First-principles data

| compound | space group | theory | result | lab value |
|---|---|---|---|---|
| orthorhombic Sc₁₁Cu₄Al₉ | #65 | r2SCAN meta-GGA | plasma frequency ω_p 2.73 eV; √⟨v_F²⟩ 3.00 ×10⁵ m/s; ρ·λ 22.0 ×10⁻¹⁶ Ω m²; smallest intraband plasma frequency 1.76 eV; highest plasma frequency ω_p in any direction 3.88 eV; ρλ product along the best axis 12.1 ×10⁻¹⁶ Ω m² | - |
| tetragonal V₄W₃Fe | #123 | r2SCAN meta-GGA | modulus of the Fe atomic spin moment with SO coupling 2.38 Bohr magnetons | - |
| hexagonal Ba₄SrAl₆ | #187 | r2SCAN meta-GGA | interband contribution to ε_2 at 3 eV 13; interband contribution to ε_2 at 5 eV 3.9 | - |
| tetragonal KMgCl₂F | #123 | r2SCAN shifted to the HSE06 gap | refractive index extrapolated to infinite wavelength 1.61; electronic dielectric constant 2.59; refractive index at 589 nm 1.62; Δn (long-wavelength limit) 0.056; birefringence at 589 nm 0.060; Abbe number 58 | - |
| orthorhombic PtBr₂Cl₂ | #65 | r2SCAN with spin–orbit coupling | spin splitting ΔE_VB 0.00 meV; valence-band linear Rashba/Dresselhaus spin-splitting coefficient 0.00 eV Å; SOC-induced conduction-band spin splitting 0.00 meV; conduction band spin splitting parameter α_c 0.00 eV Å | - |
| rhombohedral GaC₃NH₁₂ | #160 | r2SCAN+rVV10 | volume 9.1 Å3/atom | volume 9.78 Å³/atom (150 K, diffraction) |
| orthorhombic TlRa₂Ca₃Cu₄O₁₁ | #25 | r2SCAN meta-GGA | O 2p electron count per atom (filled states) 5.2; centroid of the occupied O 2p PDOS (E_F = 0) -2.37 eV | - |
| tetragonal ScCrPt₆ | #123 | r2SCAN meta-GGA | shear modulus 95.5 GPa; elastic modulus 251 GPa; Poisson's coefficient ν 0.31; calculated density 17.2 g/cm³; B 225 GPa; universal anisotropic index 0.26 | - |